BaCuSeF (P4/nmm): calculated and measured properties

### Lattice constant a
| source | value | notes |
|---|---|---|
| r²SCAN-L | 4.232 Å | calculated |
| vdW-DF3-opt2 | 4.216 Å | calculated |
| SCAN | 4.21 Å | calculated |
| r²SCAN0 | 4.228 Å | calculated |
| PBE0 | 4.236 Å | calculated |
| HSE06 | 4.24 Å | calculated |
| optB88-vdW | 4.25 Å | calculated |
| BEEF-vdW | 4.306 Å | calculated |
| LDA | 4.114 Å | calculated |
| AM05 | 4.182 Å | calculated |
| PBEsol | 4.168 Å | calculated |
| r2SCAN | 4.221 Å | calculated |
| rVV10 | 4.278 Å | calculated |
| PBE | 4.252 Å | calculated |
| measured | 4.239 Å | - |

### Band gap
| source | value | notes |
|---|---|---|
| r²SCANh | 2.44 eV | calculated |
| LDA | 1.28 eV | calculated |
| PBEsol | 1.33 eV | calculated |
| r²SCAN+rVV10 | 1.69 eV | calculated |
| HLE17, on the r²SCAN structure | 2.33 eV | calculated |
| PBEsol+U | 1.85 eV | calculated |
| HSE06 | 2.55 eV | calculated |
| PBE | 1.42 eV | calculated |
| GW (G0W0@HSE06) | 2.85 eV | calculated |
| mTASK, on the r²SCAN structure | 2.44 eV | calculated |
| CAM-B3LYP, on the r²SCAN structure | 5.33 eV | calculated |
| revPBE | 1.39 eV | calculated |
| DD-RSH-CAM with spin-orbit coupling | 3.39 eV | calculated |
| DD-RSH-CAM | 3.34 eV | calculated |
| measured | 3.0 eV | optical gap, at about 300 K |

### Lattice constant c
| source | value | notes |
|---|---|---|
| PBEsol | 9.04 Å | calculated |
| revPBE+D3 | 9.123 Å | calculated |
| r2SCAN | 9.17 Å | calculated |
| HSE06+D3 | 8.987 Å | calculated |
| PBE0 | 9.196 Å | calculated |
| LDA | 8.929 Å | calculated |
| r²SCANh | 9.165 Å | calculated |
| PBE | 9.223 Å | calculated |
| revPBE | 9.338 Å | calculated |
| vdW-DF3-opt2 | 9.054 Å | calculated |
| RPBE | 9.378 Å | calculated |
| B3LYP | 9.378 Å | calculated |
| MS2 | 9.123 Å | calculated |
| HSE06 | 9.202 Å | calculated |
| measured | 9.122 Å | - |